Simulation summary

| Compound | Space group | System | lab value | Method | Remark | Result |
|---|---|---|---|---|---|---|
| Ta4WC2N3 | P3m1 | - | - | DFT (PBEsol) | - | volume per atom 10.7 Å^3/atom |
| ScAg2Sb | P4/mmm | - | - | DFT (r2SCAN) | - | volume per atom 20.3 Å^3/atom |
| ZrV2 | I4/mmm | - | ZrV2 (Fd-3m): volume 17.15 Å³/atom (diffraction) | DFT (LDA) | - | volume per atom 15.6 Å^3/atom |
| Ba3MgAg2 | P4/mmm | - | - | r²SCAN+SOC | - | formation energy per atom -0.16 eV atom⁻¹ |
| strontium dialuminate | C2/c | +2% uniaxial strain along [010] | - | DFT (PBEsol) | without LO-TO splitting | highest-frequency Γ mode without LO–TO splitting 919 cm-1 |
| tetragonal WO3 | P4/ncc | -1% biaxial strain in the (001) plane | - | HISS | - | maximum zone-centre vibrational frequency of the computational cell 1149 cm-1; energy difference ΔE with respect to the unstrained lattice 0.978 meV atom⁻¹; mean biaxial stress (tension positive) -1.421 GPa |
| selenium disulphide | C2 | - | - | PBEsol on HSE06 bands+SOC | - | mean mobility of electrons over crystal directions at room temperature 25.51 cm²/(V s); electron mobility parallel to the applied stress at room temperature 25.60 cm²/(V s); mean transverse electron mobility (⊥ to the loading axis, 300 K) 25.47 cm²/(V s); hole mobility μ_h at room temperature (averaged over directions) 49.36 cm²/(V s); 300 K mobility of holes in the loading direction 36.26 cm²/(V s); average hole mobility perpendicular to the stress at room temperature 55.91 cm²/(V s) |
| SrGeF6 | Fm-3m | +2.4% biaxial strain in the (111) plane | - | hybrid DFT (HSE06) | - | theoretical lowest direct band-gap energy E_dir 8.596 eV; energy difference ΔE with respect to the unstrained lattice 2.611 meV atom⁻¹; mean biaxial stress (tension positive) 0.947 GPa |
| LaYSc2Au4Al4 | C2/m | - | - | DFT (PBEsol) | - | lowest optical phonon frequency at Γ (imaginary shown as negative) 56.24 cm-1 |
| TaNi2Al3 | P4/mmm | - | - | DFT (r2SCAN) | - | formation energy per atom -0.56 eV atom⁻¹ |
| Al8P4As3Sb | P3m1 | -2.25% uniaxial strain along [11-20], other dimensions held | - | r²SCAN+SOC | - | energy difference ΔE with respect to the unstrained lattice 5.302 meV atom⁻¹; uniaxial stress (+ tensile, − compressive) -3.426 GPa |
| Au2AgIn | I-4m2 | - | - | DFT (r2SCAN) | - | volume per atom 18.4 Å^3/atom |
| NbZrCGe | P-6m2 | - | - | rev-vdW-DF2 | - | N(E) within ~0.2 eV of E_F 0.576 states/eV per atom |
| CaLaPTe | R3m | - | - | DFT (r2SCAN) | - | volume per atom 30.2 Å^3/atom |
| strontium selenate | I4_1/amd | - | SrSeO4 (orthorhombic): density 4.25 g/cm³ (298 K) | DFT (r2SCAN) | - | unit-cell edge length a 7.501 Å; cell length c 6.613 Å; density ρ 4.117 g/cm³; average nearest-neighbor distance 1.793 Å |
| NiCo2Ga3 | P4/mmm | - | - | DFT (r2SCAN) | - | elastic stiffness c33 210.0 GPa; elastic stiffness c44 114.3 GPa; Poisson's ratio (Hill) 0.334; speed of sound (longitudinal, polycrystalline) 5.605 km/s; v_t (polycrystal) 2.798 km/s; θ_D from the mean sound velocity 412.1 K |